DFT results

When Sr₂TiO₄(001) [I4/mmm] grown on ZrGeTe₄(010) [Cmc2₁] is calculated with r2SCAN+rVV10 with HSE06 band edges, the hole barrier from the film into the substrate is -1.17 eV and the electron barrier from the substrate into the film is 1.72 eV.
When β-SrHfS₃ is calculated with r2SCAN meta-GGA, the net magnetization is 0.0 Bohr magnetons per atom.
We ran r2SCAN+rVV10 on MoSi₂(101) [I4/mmm] deposited on Pr₂O₂Te(101) [I4/mmm] and found that its shortest interfacial contact distance is 2.96 Å and its potential step due to the interface dipole is 2.05 eV.
We ran r2SCAN+rVV10 on LuIr₂(100) [Fd3̄m] deposited on Cu(100) [Fm3̄m], lattice match 4 and found that its work of separation per unit area is 3.86 J m-2, its shortest interfacial contact distance is 2.59 Å and its work function of the film minus that of the substrate is 0.391 eV.
When AuSn(101̄0) [P6₃/mmc] deposited on MnO₂(100) [P4₂/mnm] is calculated with r2SCAN+rVV10, the shortest interfacial contact distance is 2.00 Å and the potential step due to the interface dipole is -2.73 eV.
We ran r2SCAN+rVV10 on Mo(100) [Im3̄m] deposited on SrTe(100) [Fm3̄m] (remark: this method failed a lab check: work of separation) and found that its work of separation per unit area is 1.32 J m-2.
When VB₂(101̄1) [P6/mmm] deposited on Cu₃Sn(001) [Pmmn] is calculated with r2SCAN+rVV10, the work of separation per unit area is 2.01 J m-2, the shortest interfacial contact distance is 2.06 Å and the work function of the film minus that of the substrate is 0.113 eV.
When F-43m CuI(110) on Pnma P2O5(100) is calculated with r2SCAN+rVV10, the work of separation per unit area is 0.108 J m-2, the shortest interfacial contact distance is 3.15 Å and the potential step due to the interface dipole is -0.102 eV.
We ran r2SCAN+rVV10 with HSE06 band edges on F-43m AlP(110) on P42/mnm NiF2(100) and found that its hole barrier from the film into the substrate is 2.86 eV and its electron barrier from the substrate into the film is -0.867 eV.
When Fm-3m Cu(110) on F-43m GaN(110) is calculated with r2SCAN+rVV10 with HSE06 band edges (remark: this method failed a lab check: a barrier's change between two metals on one substrate), the φBn is 1.08 eV and the φBp is 1.92 eV. As measured, Cu on GaN has a Schottky barrier for electrons of 0.85 eV (XPS).
When ZnO/Mg0.25Zn0.75O on Al0.375Ga0.625N(10−10) is calculated with HSE06 + spin-orbit coupling, the electron barrier from the first layer into the second layer is 0.309 eV, the calculated bandgap of the first layer is 2.49 eV and the calculated bandgap of the second layer is 3.05 eV.
When SrS(100) [Fm3̄m] grown on Sc₂O₃(100) [Ia3̄] is calculated with r2SCAN+rVV10 with HSE06 band edges, the hole barrier from the film into the substrate is 1.77 eV and the electron barrier from the substrate into the film is -0.494 eV.
We ran r2SCAN meta-GGA on Heusler Co₂FeGa and found that its maximum magnetic moment on an individual atom is 2.95 μ_B, its Js is 1.319 T and its modulus of the electron spin polarization P(EF) is 6 %. As measured, Co2FeGa (Fm-3m) has a saturation moment per atom of 1.292 μB.
When Cu₃NbSe₄(100) [P4̄3m] with a Mo(110) [Im3̄m] overlayer is calculated with r2SCAN+rVV10 with HSE06 band edges (remark: this method failed a lab check: a barrier's change between two metals on one substrate), the φBn is 1.00 eV and the φBp is 1.14 eV.
When SrHg(100) [Pm3̄m] deposited on Ba₂NF(101̄4) [R3̄m] is calculated with r2SCAN+rVV10, the shortest interfacial contact distance is 2.32 Å and the potential step due to the interface dipole is 2.16 eV.
When PtCoO₂(011̄2) [R3̄m] deposited on AlInP₂(100) [P4̄m2] [zincblende (110)] is calculated with r2SCAN+rVV10 (remark: this method failed a lab check: work of separation), the work of separation per unit area is 1.43 J m-2.
When Ru(0001) [P6₃/mmc] deposited on KBr(100) [Fm3̄m] is calculated with r2SCAN+rVV10 (remark: this method failed a lab check: work of separation), the work of separation per unit area is 0.513 J m-2.
We ran r2SCAN+rVV10 with HSE06 band edges on Si₃N₄(101̄0) [P6₃/m] with a Cu(111) [Fm3̄m] overlayer, lattice match 2 (remark: this method failed a lab check: a barrier's change between two metals on one substrate) and found that its φBn is 3.99 eV and its φBp is 1.80 eV.
When NiBr₂(0001) [R3̄m] grown on V₂MoO₈(010) [Cmm2] is calculated with r2SCAN+rVV10 with HSE06 band edges, the hole barrier from the film into the substrate is 0.714 eV and the electron barrier from the substrate into the film is 2.05 eV.
We ran r2SCAN meta-GGA on tetragonal CuZn₂GaS₄ in I4̄2m, no. 121 and found that its mass per unit volume is 4.27 g/cm³, its ΔE vs. competing phases is 3 meV/atom and its cohesive energy is 3.53 eV/atom.
When the ZnS/ZnTe₀.₁₂₅S₀.₈₇₅ heterojunction, pseudomorphic on Zn₀.₇₅Cd₀.₂₅S(001) is calculated with HSE06 + spin-orbit coupling, the electron barrier from the first layer into the second layer is -0.100 eV, the hole barrier from the first layer into the second layer is -0.506 eV, the calculated bandgap of the first layer is 3.20 eV and the calculated bandgap of the second layer is 2.60 eV.
When Rb₂HgO₂(110) [I4/mmm] deposited on SiGe(110) [F4̄3m], lattice match 2 is calculated with r2SCAN+rVV10, the work of separation per unit area is 1.44 J m-2, the shortest interfacial contact distance is 1.59 Å and the potential step due to the interface dipole is -2.18 eV.
We ran r2SCAN+rVV10 on Mg(0001) [P6₃/mmc] deposited on Ba₂ZrS₄(001) [I4/mmm] and found that its shortest interfacial contact distance is 2.50 Å and its potential step due to the interface dipole is 1.02 eV.
We ran r2SCAN+rVV10 on PtAs₂(100) [Pa3̄] deposited on Xe(100) [Fm3̄m] and found that its work of separation per unit area is 0.211 J m-2, its shortest interfacial contact distance is 3.91 Å and its potential step due to the interface dipole is 0.341 eV.
We ran r2SCAN+rVV10 on 1L-MoSi₂N₄/HfTe₂ and found that its unrelaxed work of separation W_sep is 0.271 J m-2, its interlayer distance is 3.53 Å, its WF of the contact is 4.85 eV and its change in E_vac after adding the 2D layer is -0.135 eV.
We ran r2SCAN+rVV10 on In(110) [I4/mmm] deposited on Ti₂GaC(0001) [P6₃/mmc], lattice match 2 and found that its work of separation per unit area is 3.04 J m-2, its shortest interfacial contact distance is 2.82 Å and its work function of the film minus that of the substrate is -0.703 eV.
When P21/m Ta2Se3(10-1) on Fm-3m Cs2PtCl6(100) is calculated with r2SCAN+rVV10, the shortest interfacial contact distance is 3.32 Å and the potential step due to the interface dipole is 0.426 eV.
When TiAl₃(001) [I4/mmm] deposited on AgAuF₄(100) [I4/mcm] is calculated with r2SCAN+rVV10, the shortest interfacial contact distance is 1.81 Å and the potential step due to the interface dipole is -1.87 eV.
We ran r2SCAN+rVV10 with HSE06 band edges on C2/m NbSb2(10-1) on Pm-3m Ca3SnO(100) (remark: this method failed a lab check: a barrier's change between two metals on one substrate) and found that its φBn is 0.784 eV and its φBp is -0.544 eV.
We ran r2SCAN+rVV10 on CaF₂(110) [Fm3̄m] deposited on K₃AuO(110) [Pm3̄m] and found that its work of separation per unit area is 0.582 J m-2, its shortest interfacial contact distance is 2.29 Å and its potential step due to the interface dipole is 1.88 eV.
We ran r2SCAN+rVV10 on Pt₃Te₄(0001) [R3̄m] deposited on V₂AlC(0001) [P6₃/mmc] and found that its work of separation per unit area is 2.57 J m-2, its shortest interfacial contact distance is 2.53 Å and its work function of the film minus that of the substrate is -0.170 eV.
We ran r2SCAN+rVV10 on I4/mmm BaO2(110) on P21/m Zn3Mo2O9(001) and found that its work of separation per unit area is 0.683 J m-2, its shortest interfacial contact distance is 1.97 Å and its potential step due to the interface dipole is -1.63 eV.